Computed values

Co6NiPt in P-6m2 was studied in r²SCAN, where its volume equals 11 Å³ per atom.
RuRhBiO6 in #149 was studied in r²SCAN, where its volume equals 12 Å³ per atom.
Sr4Tc5O15 in R-3m was studied in r²SCAN, where its volume equals 12 Å³ per atom.
In5ScS4 in #147 was studied in r2SCAN+rVV10, where its volume equals 26 Å³ per atom.
aluminum phosphate in #215 was studied in r²SCAN, where its volume equals 9 Å³ per atom. When AlPO4 (P3221) is measured, the volume is 12.88 Å³/atom (298 K, diffraction).
Mn6VNb2 in #8 was studied in r²SCAN, where its volume equals 14 Å³ per atom.
Au2CmBr5 in #87 was studied in r2SCAN+rVV10, where its volume equals 31 Å³ per atom.
Bi4GaZn3Y in #1 was studied in r2SCAN+rVV10, where its volume equals 26 Å³ per atom.
half-Heusler MnLiAs was studied in r2SCAN+rVV10, where its volume equals 18 Å³ per atom. Measurements on MnLiAs (P4/nmm) find a volume of 18.72 Å³/atom (diffraction).
HfGaN in #31 was studied in r²SCAN, where its volume equals 14 Å³ per atom.
Within r2SCAN+rVV10, AuGaTiS4 in P21/c is found to have a volume of 21 Å³ per atom.
IrLuRb2O6 in #225 was studied in r²SCAN, where its volume equals 14 Å³ per atom.
MnAl2Sn in Pmmn was studied in r²SCAN, where its volume equals 17 Å³ per atom.
Within r²SCAN, MgCu4O3 in #6 is found to have a volume of 11 Å³ per atom.
FeMnAs in #36 was studied in r²SCAN, where its volume equals 15 Å³ per atom. Measurements on FeMnAs (P4/nmm) find a volume of 14.00 Å³/atom (diffraction).
Within r²SCAN, AlGe3N5 in Pmn21 is found to have a volume of 12 Å³ per atom.